First-principles data

OFR2 gives HfRuCoZn in F-43m, cubic a volume of 14.0 Å^3/atom.

SCAN gives lanthanum yttriate in P-3m1, trigonal a calculated direct gap E_g,dir of 4.446 eV.

HSE06 hybrid DFT predicts that C49 HfSi2 in Cmcm (+0.5% biaxial strain in the (010) plane) has a volume of 16.3 Å^3/atom. In the lab, unstrained HfSi2 (Cmcm) shows a volume of 16.23 Å³/atom (diffraction).

r2SCAN meta-GGA predicts that PdGaIn4 in P4/mmm, tetragonal has a resistivity ρ at 300 K of 10.9 μΩ-cm.

PET-OMAD-S (machine-learned potential) gives Cu4As in I4/m (+2.4% uniaxial strain along [110]) (remark: without LO-TO splitting) an ω_max(Γ) of 198 1/cm.

N12-SX gives BaHfSiO5 in C2/c, monoclinic a calculated band gap of 6.34 eV.

r2SCAN+SOC predicts that TiIr2Al in I4/mmm has a formation energy per atom of -1.06 eV atom⁻¹.

r2SCAN meta-GGA predicts that NbTiSb in P4/nmm, tetragonal has a formation energy per atom of -0.30 eV atom⁻¹.